Within AM05, WTi₂C₃ [#139] is found to have a theoretical band gap of 0.00 eV.

lambda-Ta2O5 [Pbam] (at 10 GPa) was studied in DFT (PBE), where its volume equals 11.8 Å³ per atom. Experimentally, Ta2O5 (Pmmm) at ambient pressure has a volume of 12.73 Å³/atom (diffraction).